Q: What does DFT-PBEsol give for tetragonal PbS2Sn (space group P4/mmm)?
A: The formation energy from the elements is -0.50 eV atom⁻¹.

Task: estimate the DFT-PBE result for a (111) film of ScIr3 (about 9 Å thick).
Answer: DOS within ~0.2 eV of EF 1.005 states/eV per atom

Q: What does DFT-PBE give for D022 NbPd3?
A: The V/N is 15.6 Å³/atom.
In experiments on it, the volume is 14.90 Å³/atom (diffraction).

Task: estimate the PBE+D3(BJ) result for a freestanding sheet of monoclinic diarsenic triselenide (space group C2/m) (1 ML).
Answer: energy of cleavage 0.50 J/m2

Q: What does DFT-PBEsol give for a neutral Si vacancy (next to 4 Si) in SnSi3 (space group P3m1) (36-atom cell, Si-rich) (remark: doubtful)?
A: The formation energy E_f is 0.76 eV.

Task: estimate the PBE0@PBE result for N substituting for O (site 3 of 5) in coesite (SiO2) (space group C2/c) (1 in 16).
Answer: calculated widest DOS gap near the Fermi level EF 3.862 eV, calculated energy separation between the highest filled and lowest empty states 3.280 eV, net spin magnetisation per cell 1 Bohr magnetons and largest atomic spin magnetic moment 0.296 Bohr magnetons
In experiments on undoped SiO2 (phase not stated), the band gap is 9.0 eV (300 K).

Q: What does DFT-PBEsol give for cubic Au2InLu (space group Fm-3m)?
A: The V/N is 19.7 Å³/atom.
When Au2InLu (Fm-3m) is measured, the volume is 19.84 Å³/atom (diffraction).

Task: estimate the HSE06@PBE result for a rhombohedral Al2CS(11-20) slab (space group R3m) (t_film = 6.9 Å).
Answer: calculated min. direct gap 2.041 eV

Q: What does DFT-PBEsol give for a neutral Ga interstitial in Ga3AsN2 (space group Cmc21) (36-atom cell, from the pure elements)?
A: The formation energy E_f is 5.12 eV.

Q: What does DFT (LDA) give for a monoclinic AlIn2P3(0 1 0) slab (space group Cc) (t_film = 18.2 Å)?
A: The ionisation energy is 5.47 eV.

Task: estimate the PET-OMat-S (machine-learned potential) result for a neutral zirconium monovacancy in a sheet of HfSe4Zr (24-atom supercell, elemental reference states) (remark: doubtful: the cell's symmetry or starting geometry may have kept it from a lower structure).
Answer: formation energy E_f 7.10 eV

Task: estimate the DFT (LDA) result for a (10-10) thin film of indium mononitride (≈12-Å-thick layer).
Answer: conduction band minimum below the vacuum level 5.25 eV